First-principles data

Formula	Symmetry	System	observed	Method	Remark	Result
ordered GaP0.4Sb0.6	I-4m2, no. 119	-	GaP0.4Sb0.6 (alloy, zinc blende, F-43m): band gap = 1.04 eV (film, 300 K, spectroscopic ellipsometry)	LDA	doubtful: the gap is so narrow that the bands may be crossed or inverted	theoretical minimum vertical band gap 0.035 eV
CsNbCl6	R-3, no. 148	-	-	HSE	-	theoretical minimum vertical band gap 3.573 eV
ordered Sn0.5Ge0.5S0.5Te0.5	Cm, no. 8	-	-	HSE	-	theoretical minimum vertical band gap 0.532 eV; directional harmonic mean hole mass ⟨1/mh*⟩⁻¹ 0.170 m_0
BeZn4SeTe4	Imm2	+1.5% biaxial strain in the (001) plane	-	DD-r2SCANH+SOC	-	theoretical minimum vertical band gap 2.438 eV
half-Heusler HfPtGe	F-43m	+3.6% uniaxial strain along [001]	-	DD-PBE0	-	theoretical minimum vertical band gap 1.322 eV
Li2ZnBr4	P-42m, no. 111	-	-	DSH	-	theoretical minimum vertical band gap 6.777 eV
La4Ti3O12	R-3, no. 148	+1.2% biaxial strain in the (11-20) plane	unstrained La4Ti3O12 (R-3): band gap = 3.95 eV (powder, diffuse reflectance onset)	HISS	-	theoretical minimum vertical band gap 5.299 eV
MgZnS2	P3m1	-	-	PBEsol+U	-	theoretical minimum vertical band gap 2.644 eV